Simulation summary

Measurements on N2SZr2 (P-3m1) find a volume of 14.43 Å³/atom (diffraction). Calculations on trigonal N2SZr2 in P-3m1 with PET-OMAD-S (machine-learned potential) yield an atomic volume of 14.2 Å³ per atom.

Measurements on Ti (P63/mmc) at ambient pressure find a volume of 17.64 Å³/atom (diffraction). Calculations on α-Ti in P63/mmc (at 9 GPa) with r²SCAN yield an atomic volume of 16.2 Å³ per atom.

With r²SCAN, we obtain for rhombohedral AlIn2N4Sc in R-3m an atomic volume of 11.3 Å³ per atom.

With PBE+SOC, we obtain for tetragonal AsB2N in P-4m2 an atomic volume of 9.7 Å³ per atom.

In the lab, LaPb3 (Pm-3m) shows a volume of 29.52 Å³/atom (diffraction). With GGA-PBEsol, we obtain for LaPb3 in Pm-3m an atomic volume of 29.1 Å³ per atom.

Calculations on WNbSi4 in P4/mmm with PET-OMAD-S (machine-learned potential) yield an atomic volume of 13.9 Å³ per atom.

Experimentally, AlSb (F-43m) has a volume of 28.86 Å³/atom (diffraction). With GGA-PBE, we obtain for AlSb in F-43m an atomic volume of 30.1 Å³ per atom.

Calculations on trigonal AgAl2Ti in P3m1 with LDA yield an atomic volume of 15.8 Å³ per atom.

In experiments on Cu2O (Pn-3m) at ambient pressure, the volume is 12.96 Å³/atom (diffraction). With GGA-PBEsol, we obtain for cuprite Cu2O (at a pressure of 8 GPa) an atomic volume of 12.0 Å³ per atom.

Measurements on AgBiS2 (P-3m1) find a volume of 22.79 Å³/atom (diffraction). With PET-OMAD-S (machine-learned potential), we obtain for rhombohedral AgBiS2 in R-3m an atomic volume of 21.2 Å³ per atom.

Measurements on ZnS (P63mc) find a volume of 19.81 Å³/atom (diffraction). Calculations on wurtzite ZnS in P63mc with PET-OMAD-S (machine-learned potential) yield an atomic volume of 19.2 Å³ per atom.

As measured, As2Fe2Sr (Fmmm) has a volume of 18.92 Å³/atom (diffraction). With LDA, we obtain for orthorhombic As2Fe2Sr in Fmmm an atomic volume of 16.9 Å³ per atom.

As measured, NiZn (P4/mmm) has a volume of 12.19 Å³/atom (diffraction). With GGA-PBE, we obtain for tetragonal NiZn an atomic volume of 12.1 Å³ per atom.

Measurements on OZn (P63mc) find a volume of 11.90 Å³/atom (293 K, diffraction). Calculations on B1 OZn with WC yield an atomic volume of 9.6 Å³ per atom.

With GGA-PBE, we obtain for tetragonal MoN3TiZr in I4mm an atomic volume of 10.8 Å³ per atom.

Experimentally, AuGeSc (P63mc) has a volume of 18.34 Å³/atom (diffraction). With r²SCAN, we obtain for cubic AuGeSc in F-43m an atomic volume of 20.2 Å³ per atom.

Calculations on Ga2AlAs3 in I-4m2 (+1.5% uniaxial strain along [100]) with GFN1-xTB (tight binding) yield an atomic volume of 23.4 Å³ per atom.

Calculations on CuAu-ordered Al0.5Ga0.5As in P-4m2 with PET-OMAD-S (machine-learned potential) yield an atomic volume of 22.8 Å³ per atom.

Calculations on L10 PdPt with GGA-PBEsol yield an atomic volume of 14.7 Å³ per atom.

Measurements on BaMg2 (P63/mmc) find a volume of 34.04 Å³/atom (293 K, diffraction). Calculations on C14 Laves phase BaMg2 with PET-OMAD-S (machine-learned potential) yield an atomic volume of 32.4 Å³ per atom.

In experiments on AgCd (Pm-3m), the volume is 18.46 Å³/atom (diffraction). Calculations on B2 AgCd with PET-OMAD-S (machine-learned potential) yield an atomic volume of 18.1 Å³ per atom.

Calculations on Sr2CaN2 in I4/mmm with MACE-MPA-0 (machine-learned potential) yield an atomic volume of 22.1 Å³ per atom.

In experiments on CaSi2 (P-3m1) at ambient pressure, the volume is 22.25 Å³/atom (diffraction). Calculations on hR3-CaSi2 (at a pressure of 4 GPa) with GGA-PBE yield an atomic volume of 21.3 Å³ per atom.

Measurements on unstrained Al2Pt (Fm-3m) find a volume of 17.20 Å³/atom (diffraction). With EAM (force field), we obtain for CaF2-type Al2Pt (+0.8% biaxial strain parallel to (110)) an atomic volume of 16.9 Å³ per atom.

Experimentally, CuMgSn (F-43m) has a volume of 20.09 Å³/atom (diffraction). Calculations on cubic CuMgSn in F-43m with GGA-PBEsol yield an atomic volume of 19.4 Å³ per atom.

With r²SCAN, we obtain for trigonal ordered Ta0.5Nb0.5N in P-3m1 an atomic volume of 10.6 Å³ per atom.

Measurements on GaP (F-43m) at ambient pressure find a volume of 20.24 Å³/atom (diffraction). Calculations on zincblende GaP in F-43m (at a pressure of 1 GPa) with GFN1-xTB (tight binding) yield an atomic volume of 22.2 Å³ per atom.

With r2SCAN+rVV10, we obtain for rhombohedral ordered Sc0.5Ga0.5N in R3m an atomic volume of 12.9 Å³ per atom.

Experimentally, unstrained Mg2Si (Fm-3m) has a volume of 21.22 Å³/atom (diffraction). Calculations on cubic Mg2Si in Fm-3m (under uniaxial strain of -1.2% in the [111] direction) with rSCAN yield an atomic volume of 20.9 Å³ per atom.

In experiments on unstrained BaF2 (Fm-3m), the volume is 19.86 Å³/atom (diffraction). With WC, we obtain for cubic BaF2 (under uniaxial strain of +2.4% in the [001] direction) an atomic volume of 19.8 Å³ per atom.

In the lab, RuSe2 (Pa-3) shows a volume of 17.41 Å³/atom (diffraction). Calculations on RuSe2 in P42/mnm with r²SCAN yield an atomic volume of 20.3 Å³ per atom.

Calculations on tetragonal As2Ta in I4/mmm with PET-OMAD-S (machine-learned potential) yield an atomic volume of 16.4 Å³ per atom.